{"formula": "trigonal Pb3S4Se4Zr", "sg": "P3m1", "xc": "PBE+D3(BJ)", "near-Fermi-level density of states (DOS, window half-width ≈ 0.4 eV) [states/eV per atom]": 0.412}
{"formula": "trigonal N2TaZr", "sg": "P3m1", "case": "at 3 GPa", "xc": "optB88-vdW", "near-Fermi-level density of states (DOS, window half-width ≈ 0.2 eV) [states/eV per atom]": 0.730, "average electron speed at the Fermi level [10⁵ m/s]": 2.864}
{"formula": "AgInCuSn", "sg": "Pm", "case": "at 1.5 GPa", "xc": "DFT-PBEsol", "a-axis lattice constant [Å]": 5.453, "cell length b [Å]": 4.225, "lattice constant c [Å]": 6.653, "crystal density [g/cm3]": 8.777, "average nearest-neighbor distance [Å]": 2.692, "shortest bond length from Ag to its first coordination sphere [Å]": 2.661}
{"formula": "trigonal MoS6W2", "sg": "P3m1", "case": "-3% biaxial strain in the (0001) plane", "xc": "GFN1-xTB (tight binding)", "remark": "doubtful: it relaxed to a cell whose proportions differ from the given one's by over 8%; without LO-TO splitting", "maximum zone-center phonon frequency (no LO-TO splitting) [cm⁻¹]": 465}
{"formula": "YScAlN3", "sg": "I4mm", "xc": "revPBE", "m_e* [m_e]": 0.24}
{"formula": "rhombohedral STeW", "sg": "R3m", "xc": "DFT (LDA)", "formation energy from the elements [eV/atom]": -0.48}
{"formula": "hexagonal CdS", "sg": "P63mc", "xc": "DFT-PBE", "remark": "without LO-TO splitting", "maximum zone-center phonon frequency (no LO-TO splitting) [cm⁻¹]": 281, "experiment": "CdS (F-43m): highest zone-centre phonon 246 cm⁻¹ (film, 4.1 nm, 100 K, in situ resonant Raman)"}
{"formula": "trigonal Mo2SeTe3", "sg": "P3m1", "xc": "PBE+D3(BJ)", "a-axis lattice constant [Å]": 3.441, "lattice constant c [Å]": 13.45, "crystal density [g/cm3]": 7.870, "average nearest-neighbor distance [Å]": 2.657, "shortest bond length from Te to its first coordination sphere [Å]": 2.705, "maximum first-shell bond length around tellurium [Å]": 2.717}